Simulation summary

Compound & Space group & Functional & Remark & Result & experimental value \\
\hline
Hf(SO4)2 & Pnma & r²SCAN & - & distance to the convex hull 0.0 meV atom⁻¹; cohesive energy (E$_{coh}$) 5.24 eV atom⁻¹; crystal density 4.82 g/cc; formation enthalpy with spin-orbit coupling -2.054 eV atom⁻¹ & - \\
K2NiF4-type Ca$_{2}$O$_{4}$Si & - & r²SCAN & - & ∂E$_{g}$/∂p -3.6 meV/GPa; calculated ∂E$_{g}$/∂(ln V) 0.61 eV; calculated direct-gap volume deformation potential a$_{V}$ -0.54 eV; bulk modulus 172 GPa & Ca2O4Si (P21/c): bulk modulus = 103 GPa (powder) \\
CoNi$_{2}$O$_{6}$Te & R3, rhombohedral & r2SCAN+U shifted to the HSE06 gap & - & direct optical absorption onset E$_{onset}$ at 1 μm⁻¹ 3.69 eV; calculated E$_{onset}$ − E$_{g}$ 0.61 eV; direct optical absorption onset E$_{onset}$ at 10 μm⁻¹ 4.40 eV; α at 589 nm (direct transitions only) 0.00 per μm; ideal solar cell efficiency for a 0.5 μm thick absorber with direct absorption only 1.0 % & - \\
CuC$_{3}$H$_{6}$S$_{3}$I & P$\bar{1}$, triclinic & r2SCAN+rVV10 & - & hole mass along the a-axis 0.98 m_0; valence-band hole effective mass at an angle of 7° to the reciprocal axis c* 26 m_0 & - \\
GaH$_{5}$Sr & Pnma, orthorhombic & HSE06 & - & calculated band gap E$_{g}$ 4.6 eV & - \\
GaRuSc & P$\bar{6}$2m, hexagonal & r²SCAN & - & shortest Ru–Ga bond length 2.60 angstrom; shortest Sc–Ru bond length 2.78 angstrom & - \\
Ba6Ca2RuIr3O18 & Cm & HSE06 & - & calculated direct band gap 0.43 eV & - \\
Ba$_{2}$S$_{6}$TiV & P$\bar{3}$m1, trigonal & r²SCAN & - & shortest V–S bond length 2.38 angstrom; shortest Ti–S bond length 2.42 angstrom; shortest Ba–S bond length 3.39 angstrom & - \\
AgIrLa$_{2}$ & P2$_{1}$/m, monoclinic & r²SCAN & - & mean ε2 over 800–2500 nm (interband only, no Drude term) 29 & - \\
NbAuZnGa & Pmmm & r²SCAN & - & λ at the reflectance dip 550 nm; R$_{min}$ at the reflectivity dip 42 % & - \\
B$_{2}$MoNb$_{2}$ & P4/mbm, tetragonal & r²SCAN & metallic, and in good metals electrons carry most of the heat & K/μ 1.39; v$_{l}$ 8.06 km s⁻¹; transverse acoustic velocity 4.88 km s⁻¹; mean acoustic wave velocity 5.40 km s⁻¹; Debye temperature T$_{D}$ 698 K; minimum lattice thermal conductivity κ$_{min}$ 1.9 W/mK & - \\
InMg$_{3}$Sc$_{2}$ & Fmmm, orthorhombic & r²SCAN & - & saturation magnetization 0.072 T; spin polarisation at the Fermi level 5 % & - \\